- CaHg2Te3 [#9]: r2SCAN+rVV10 average volume per atom 38 Å3/atom
- PuPS4 [P-1]: DFT-HSE06 theoretical electronic band gap 2.7 eV
- Pb7BiZr8O24 [#1]: B3LYP calculated density 7.63 g cm⁻³, formation energy ΔEcp relative to the most competing phases 95 meV/atom
- MgCdGe2P4 [I-4], carriers: electrons: HSE06 with spin-orbit coupling where it matters, over all directions electron effective mass 0.35 m0
- YRh2 [#194], (20-21)-oriented surface: r2SCAN+rVV10 surface energy σ 2.2 J m⁻²
- CuTaS3 [Pnma]: HSE06+D3 average volume per atom 19 Å3/atom [experimental value: volume = 19.80 Å³/atom (diffraction)]
- AgZnInTe3 [#8]: HSE06 with spin-orbit coupling where it matters, averaged at 300 K, over all directions average effective mass of holes with the HSE06 hybrid functional 0.34 m0
- SrZnO2 [Pnma], (001) surface: r2SCAN+rVV10 ionisation energy I at the semilocal level 5.69 eV, EA (semi-local DFT) 2.92 eV